Simulation summary

SnAlCr₂Ti₄ (space group P-4m2, tetragonal) by DFT (PBEsol) => average volume per atom 15.6 A^3/atom
SnFeCdCuO₅ (space group Pmn2₁, orthorhombic) by r2SCAN+U => average volume per atom 12.7 A^3/atom
CaCu5-type Co₅La by DFT (r2SCAN) => average volume per atom 14.8 A^3/atom [experimental value: volume = 14.96 Å³/atom (diffraction)]
HfO(C2O4) (space group C2/c) by r2SCAN+rVV10 => average volume per atom 17.1 A^3/atom
MoNbGaO₇ (space group Cm, monoclinic), no spin by r2SCAN+rVV10 => average volume per atom 12.9 A^3/atom
Al₂GeSiTe₆ (space group Cc, monoclinic) by r2SCAN+rVV10 => average volume per atom 33.2 A^3/atom
VZn₃O₅ (space group Pmn2₁, orthorhombic) by r2SCAN+U+rVV10 => average volume per atom 12.9 A^3/atom
Sc₃SrAs₃ (space group C2/m, monoclinic) by DFT (r2SCAN) => average volume per atom 23.6 A^3/atom
FeNi₆O₇ (space group R-3, rhombohedral) by r2SCAN+U => average volume per atom 9.3 A^3/atom
CuGaO3 (space group P21/m) by DFT (r2SCAN) => average volume per atom 11.4 A^3/atom
V₄SiAs₄ (space group Pmc2₁, orthorhombic) by r2SCAN+rVV10 => average volume per atom 15.4 A^3/atom
SeO (space group P1) by r2SCAN+rVV10 => average volume per atom 19.1 A^3/atom
Rh₆TaSb (space group Cmmm, orthorhombic) by DFT (r2SCAN) => average volume per atom 15.9 A^3/atom
CrS₂ (chromium disulfide) (space group Fd-3m, cubic) by DFT (r2SCAN) => average volume per atom 18.2 A^3/atom
CoHf2Se6 (space group P-3m1) by r2SCAN+rVV10 => average volume per atom 22.8 A^3/atom
Cu₄Ag₃O₈ (space group P-1, triclinic) by DFT (r2SCAN) => average volume per atom 12.4 A^3/atom
GaSrS₃ (space group C2, monoclinic) by DFT (r2SCAN) => average volume per atom 23.9 A^3/atom
V₈O₉ (space group R-3c, rhombohedral) by r2SCAN+U => average volume per atom 10.2 A^3/atom
ordered AlTe₀.₅S₂.₅ (space group P1, triclinic) by r2SCAN+rVV10 => average volume per atom 23.9 A^3/atom
Sr2Ti2RuN5 (space group Immm) by DFT (r2SCAN) => average volume per atom 13.7 A^3/atom
NiAlGe2 (space group I4/mmm) by DFT (r2SCAN) => average volume per atom 16.0 A^3/atom
PdAcO₃ (space group Pnma, orthorhombic) by DFT (r2SCAN) => average volume per atom 13.6 A^3/atom
NbCo₂Te₆ (space group C2/m, monoclinic) by r2SCAN+rVV10 => average volume per atom 24.0 A^3/atom
LiCuFe3Se4 (space group P-43m) by DFT (r2SCAN) => average volume per atom 21.2 A^3/atom
Ge₂Sb₄Te₃ (space group P-3m1, trigonal) by r2SCAN+D4 => average volume per atom 31.4 A^3/atom
TiCuBiO₄ (space group Aem2, orthorhombic) by r2SCAN+rVV10 => average volume per atom 12.7 A^3/atom
Ta2Se3 (space group P21/m) by DFT (r2SCAN) => average volume per atom 20.4 A^3/atom
MnVC (space group P4/nmm, tetragonal) by DFT (r2SCAN) => average volume per atom 10.9 A^3/atom
WAl₂N₄ (space group P2₁/c, monoclinic) by DFT (r2SCAN) => average volume per atom 13.1 A^3/atom
Zn₂Ni₂CoP₂S₂ (space group P1, triclinic) by r2SCAN+rVV10 => average volume per atom 15.1 A^3/atom
Al₄Ge₃ (space group C222₁, orthorhombic) by DFT (r2SCAN) => average volume per atom 21.6 A^3/atom
Nb₂HfO₅ (space group I-4m2, tetragonal) by DFT (r2SCAN) => average volume per atom 12.9 A^3/atom